First-principles data

* Cd1 Li3 (space group No. 225): PBEsol volumetric mass density 3.127 g/cm3
* C3 Ge11 (space group No. 8): r2SCAN volumetric mass density 5.621 g/cm3, average nearest-neighbor distance ⟨dNN⟩ 2.133 Å, unit-cell parameter a 12.13 Å, b lattice parameter 3.665 Å, c lattice constant 11.15 Å, conventional unit cell angle β 95.58 °
* O4 Sn1 Ti1 (space group No. 65): PBE volumetric mass density 5.477 g/cm3, average nearest-neighbor distance ⟨dNN⟩ 2.001 Å, unit-cell parameter a 6.706 Å, b lattice parameter 6.730 Å, c lattice constant 3.098 Å, ⟨dNN⟩ (Sn site, 6-fold coordination) 2.082 Å
* Lu2NbVO8 (space group I-4): PBEsol volumetric mass density 7.484 g/cm3, average nearest-neighbor distance ⟨dNN⟩ 1.875 Å, unit-cell parameter a 5.047 Å, c lattice constant 10.83 Å, ⟨dNN⟩ (Lu site, 8-fold coordination) 2.307 Å
* Cu1 In1 Te2 (space group No. 166): PBEsol volumetric mass density 7.507 g/cm3, average nearest-neighbor distance ⟨dNN⟩ 2.821 Å, unit-cell parameter a 4.061 Å, c lattice constant 20.14 Å, ⟨dNN⟩ (In site, 6-fold coordination) 3.030 Å; vs experiment: Cu1 In1 Te2 (chalcopyrite, I-42d): density = 6.1 g/cm³
* Ba1 In2 O8 Si2 (space group No. 147): PBEsol volumetric mass density 4.199 g/cm3, average nearest-neighbor distance ⟨dNN⟩ 1.767 Å, unit-cell parameter a 5.477 Å, c lattice constant 8.389 Å, ⟨dNN⟩ (In site, 4-fold coordination) 2.032 Å
* vacancy-ordered double perovskite Rb2SnBr6 (space group No. 225): PBE volumetric mass density 3.839 g/cm3, average nearest-neighbor distance ⟨dNN⟩ 2.928 Å, unit-cell parameter a 11.00 Å, mean first-shell distance ⟨R⟩ for the Br site 2.653 Å; vs experiment: a = 10.678 Å (powder X-ray diffraction)
* Ru3 Si2 Y1 (space group No. 191): PBEsol volumetric mass density 7.891 g/cm3, average nearest-neighbor distance ⟨dNN⟩ 2.531 Å, unit-cell parameter a 5.492 Å, c lattice constant 3.611 Å, ⟨dNN⟩ (Y site, 20-fold coordination) 3.284 Å
* Hf1 S8 Ti2 Zr1 (space group No. 10): r2SCAN+D3(BJ) volumetric mass density 4.144 g/cm3, average nearest-neighbor distance ⟨dNN⟩ 2.482 Å, unit-cell parameter a 6.122 Å, b lattice parameter 3.535 Å, c lattice constant 11.52 Å, conventional unit cell angle β 90.01 °
* Sc2B3N5 (space group R3m): PBEsol volumetric mass density 3.632 g/cm3, average nearest-neighbor distance ⟨dNN⟩ 1.679 Å, unit-cell parameter a 2.861 Å, c lattice constant 37.21 Å, mean first-shell distance ⟨R⟩ for the Sc site 1.972 Å
* S5 Ta1 V1 (space group No. 6): PBE volumetric mass density 3.442 g/cm3, average nearest-neighbor distance ⟨dNN⟩ 2.219 Å, unit-cell parameter a 4.789 Å, b lattice parameter 4.273 Å, c lattice constant 9.246 Å, conventional unit cell angle β 90.63 °
* PbHgI4 (space group R-3m): PBE+D3(BJ) volumetric mass density 6.545 g/cm3, average nearest-neighbor distance ⟨dNN⟩ 3.138 Å, unit-cell parameter a 4.399 Å, c lattice constant 41.58 Å, ⟨dNN⟩ (Hg site, 6-fold coordination) 3.056 Å
* zinc blende Si0.5Ge0.5: PBE volumetric mass density 3.784 g/cm3, average nearest-neighbor distance ⟨dNN⟩ 2.430 Å, unit-cell parameter a 5.612 Å, minimum distance from Si to any other atom 2.430 Å
* AlTaO4 (space group P2/c): PBEsol volumetric mass density 7.492 g/cm3, average nearest-neighbor distance ⟨dNN⟩ 1.901 Å, unit-cell parameter a 4.528 Å, b lattice parameter 5.454 Å, c lattice constant 4.883 Å, conventional unit cell angle β 91.40 °; vs experiment: AlTaO4 (alumotantite, Pbcn): density = 7.47 g/cm³
* ordered Ta0.25Nb0.75P (space group No. 47): PBEsol volumetric mass density 7.657 g/cm3, average nearest-neighbor distance ⟨dNN⟩ 2.493 Å, unit-cell parameter a 3.533 Å, b lattice parameter 5.029 Å, c lattice constant 7.122 Å, ⟨dNN⟩ (P site, 6-fold coordination) 2.511 Å
* C2 Hf1 Si1 (space group No. 186): PBEsol volumetric mass density 7.375 g/cm3, average nearest-neighbor distance ⟨dNN⟩ 1.945 Å, unit-cell parameter a 3.345 Å, c lattice constant 10.71 Å, ⟨dNN⟩ (Hf site, 4-fold coordination) 2.112 Å
* Al3V3P8 (space group R3): PBEsol volumetric mass density 2.711 g/cm3, average nearest-neighbor distance ⟨dNN⟩ 2.274 Å, unit-cell parameter a 11.48 Å, c lattice constant 7.756 Å, ⟨dNN⟩ (P site, 3-fold coordination) 2.317 Å
* KLaZrRuO6 (space group F-43m): PBEsol volumetric mass density 6.048 g/cm3, average nearest-neighbor distance ⟨dNN⟩ 2.136 Å, unit-cell parameter a 8.000 Å, ⟨dNN⟩ (Zr site, 6-fold coordination) 2.049 Å
* Co3 Fe2 Ni1 (space group No. 25): PBEsol volumetric mass density 8.992 g/cm3, average nearest-neighbor distance ⟨dNN⟩ 2.460 Å, unit-cell parameter a 2.466 Å, b lattice parameter 3.486 Å, c lattice constant 7.459 Å, ⟨dNN⟩ (Co site, 12-fold coordination) 2.470 Å
* As1 B1 Ga1 Sb1 (space group No. 160): PBE volumetric mass density 5.463 g/cm3, average nearest-neighbor distance ⟨dNN⟩ 2.245 Å, unit-cell parameter a 3.888 Å, c lattice constant 19.31 Å, ⟨dNN⟩ (B site, 4-fold coordination) 2.297 Å
* FeLiOS (space group P4/nmm): PBEsol (remark: not the ground state) volumetric mass density 3.682 g/cm3, average nearest-neighbor distance ⟨dNN⟩ 2.174 Å, unit-cell parameter a 3.525 Å, c lattice constant 8.046 Å, ⟨dNN⟩ (Fe site, 4-fold coordination) 1.995 Å
* As3 B1 Ga6 Sb4 (space group No. 160): PBE volumetric mass density 5.275 g/cm3, average nearest-neighbor distance ⟨dNN⟩ 2.476 Å, unit-cell parameter a 4.163 Å, c lattice constant 71.79 Å, ⟨dNN⟩ (B site, 4-fold coordination) 2.401 Å
* C1 Mo1 (space group No. 194): PBE volumetric mass density 8.550 g/cm3, average nearest-neighbor distance ⟨dNN⟩ 2.205 Å, unit-cell parameter a 2.912 Å, c lattice constant 5.710 Å, ⟨dNN⟩ (C site, 6-fold coordination) 2.206 Å; vs experiment: C1 Mo1 (phase not stated): density = 8.88 g/cm³ (X-ray)
* Ti2GeO6 (space group C222): PBE volumetric mass density 2.536 g/cm3, average nearest-neighbor distance ⟨dNN⟩ 1.784 Å, unit-cell parameter a 5.703 Å, b lattice parameter 9.759 Å, c lattice constant 6.221 Å
* WRu2Al (space group Fm-3m): PBEsol volumetric mass density 12.26 g/cm3, average nearest-neighbor distance ⟨dNN⟩ 2.629 Å, unit-cell parameter a 6.071 Å, ⟨dNN⟩ (W site, 8-fold coordination) 2.629 Å
* zinc blende InSb, -1% uniaxial strain along [001]: PBE volumetric mass density 5.460 g/cm3, average nearest-neighbor distance ⟨dNN⟩ 2.859 Å, minimum first-shell coordination distance d_min of Sb 2.859 Å, d_max from Sb to its first coordination shell 2.859 Å, mean strain normal to the load axis 0.357 %; vs experiment: unstrained InSb (zincblende, F-43m): density = 5.7751 g/cm³ (300 K)
* S1 Te1 Ti1 (space group No. 156): rVV10 volumetric mass density 4.806 g/cm3, average nearest-neighbor distance ⟨dNN⟩ 2.560 Å, unit-cell parameter a 3.623 Å, c lattice constant 6.309 Å, ⟨dNN⟩ (Ti site, 3-fold coordination) 2.425 Å
* cubic perovskite BaTiO3, +3% biaxial strain in the (110) plane: PBE volumetric mass density 5.721 g/cm3, average nearest-neighbor distance ⟨dNN⟩ 2.187 Å, minimum first-shell coordination distance d_min of O 2.023 Å, d_max from O to its first coordination shell 2.069 Å, out-of-plane strain ε⊥ for the (110) orientation -1.588 %; vs experiment: unstrained BaTiO3 (cubic, Pm-3m): density = 6.02 g/cm³
* rock salt TiN (space group No. 225): PBE volumetric mass density 5.362 g/cm3, average nearest-neighbor distance ⟨dNN⟩ 2.124 Å, unit-cell parameter a 4.248 Å, ⟨dNN⟩ (Ti site, 6-fold coordination) 2.124 Å; vs experiment: density = 5.43 g/cm³ (theoretical density), a = 4.24 Å (rock salt, 300 K)
* SiSn (space group Pm): PBEsol volumetric mass density 4.558 g/cm3, average nearest-neighbor distance ⟨dNN⟩ 2.502 Å, unit-cell parameter a 7.335 Å, b lattice parameter 4.210 Å, c lattice constant 7.364 Å, conventional unit cell angle β 109.8 °
* GeO2 (space group C2221): PBE volumetric mass density 3.404 g/cm3, average nearest-neighbor distance ⟨dNN⟩ 1.755 Å, unit-cell parameter a 5.106 Å, b lattice parameter 9.146 Å, c lattice constant 8.742 Å, ⟨dNN⟩ (Ge site, 4-fold coordination) 1.762 Å; vs experiment: GeO2 (phase not stated): density = 4.228 g/cm³ (given as specific gravity)
* Hf1 Nb1 O6 Pb2 (space group No. 160): PBEsol volumetric mass density 9.552 g/cm3, average nearest-neighbor distance ⟨dNN⟩ 2.142 Å, unit-cell parameter a 5.755 Å, c lattice constant 14.21 Å, minimum distance from Pb to any other atom 2.643 Å